First-principles data

We ran PET-OMat-S (machine-learned potential) on PdNiSi4 [R-3m, rhombohedral] and found that its mean atomic volume is 14.8 Å3/atom. When KLiSe [P4/nmm, tetragonal] ([100] axis strained uniaxially by +0.8%) is calculated with DFT (PBEsol), the mean atomic volume is 23.9 Å3/atom. Measurements on unstrained KLiSe (P4/nmm) find a volume of 24.62 Å³/atom (diffraction). We ran DFT (PBEsol) on TaSiC2 [P3m1, trigonal] (+3% equibiaxial strain in (0001)) and found that its mean atomic volume is 12.6 Å3/atom. When SrSnMoO6 [P312] is calculated with DFT (PBE), the mean atomic volume is 14.9 Å3/atom. When TiTaRuAl [Pmmm, orthorhombic] is calculated with RPBE (remark: doubtful: it relaxed to a cell whose proportions differ from the given one's by over 8%), the mean atomic volume is 16.1 Å3/atom. When β-hafnium nitride bromide [R-3m, rhombohedral] is calculated with r2SCAN+rVV10, the mean atomic volume is 18.2 Å3/atom. In the lab, HfNBr (Pmmn) shows a volume of 21.12 Å³/atom (diffraction). When LaSi2TaO8 [I-4m2, tetragonal] is calculated with DFT (PBEsol), the mean atomic volume is 11.8 Å3/atom. We ran Buckingham (force field) on titanium dioxide [P3221, trigonal] and found that its mean atomic volume is 21.4 Å3/atom. In the lab, TiO2 (P42/mnm) shows a volume of 10.41 Å³/atom (diffraction). We ran SevenNet-0 (machine-learned potential) on hafnium titanate [I41md, tetragonal] (+0.75% equibiaxial strain in (001)) and found that its mean atomic volume is 11.8 Å3/atom. We ran MACE-MPA-0 (machine-learned potential) on InGa2AlS6 [R3, rhombohedral] and found that its mean atomic volume is 19.4 Å3/atom. We ran MACE-MPA-0 (machine-learned potential) on Ti4AlSi3 [Pm, monoclinic] (-0.8% equibiaxial strain in (010)) and found that its mean atomic volume is 15.0 Å3/atom. When ZnGa2 [Fm-3m, cubic] is calculated with PET-OMAD-S (machine-learned potential), the mean atomic volume is 17.9 Å3/atom. When Na2LiScCl6 [Fm-3m, cubic] is calculated with DFT (r2SCAN), the mean atomic volume is 24.1 Å3/atom. We ran DFT (PBEsol) on InLi3Se2 [Cmme] (at 1 GPa) and found that its mean atomic volume is 23.6 Å3/atom. We ran MACE-MPA-0 (machine-learned potential) on gallium niobate [C2/m, monoclinic] and found that its mean atomic volume is 13.0 Å3/atom. As measured, GaNbO4 (C2) has a volume of 12.59 Å³/atom (diffraction). When Ba3HfTi2O9 [P4mm, tetragonal] ([001] axis strained uniaxially by -2%) is calculated with r2SCAN+rVV10, the mean atomic volume is 13.1 Å3/atom. We ran DFT (PBE) on Pb3Ti2SnO9 [Pm, monoclinic] ([010] axis strained uniaxially by +0.8%) and found that its mean atomic volume is 14.6 Å3/atom. We ran DFT (PBE) on In3AlP2As2 [Cm, monoclinic] and found that its mean atomic volume is 26.3 Å3/atom. When wurtzite silicon carbide ([0001] axis strained uniaxially by -1%) is calculated with WC, the mean atomic volume is 10.3 Å3/atom. Experiment gives unstrained SiC (P63mc) a volume of 10.34 Å³/atom (diffraction). When titanium nitride (+2% equibiaxial strain in (001)) is calculated with DFT (PBE), the mean atomic volume is 9.9 Å3/atom. In experiments on unstrained TiN (Fm-3m), the volume is 9.51 Å³/atom (diffraction). We ran SevenNet-0 (machine-learned potential) on TaNbCo6 [P4/mmm] (-2.4% biaxial strain in the (100) plane) and found that its mean atomic volume is 11.9 Å3/atom. When Ba2TaSnO6 [P4/mmm, tetragonal] (+1.5% equibiaxial strain in (001)) is calculated with DFT (PBEsol), the mean atomic volume is 14.2 Å3/atom. We ran DFT (PBEsol) on β-magnesium arsenide [P-3m1, trigonal] and found that its mean atomic volume is 21.0 Å3/atom. Measurements on Mg3As2 (Pn-3m) find a volume of 22.70 Å³/atom (diffraction). We ran DFT (r2SCAN) on indium(I) iodide [Pm-3m, cubic] and found that its mean atomic volume is 37.5 Å3/atom. In experiments on InI (Cmcm), the volume is 37.35 Å³/atom (diffraction).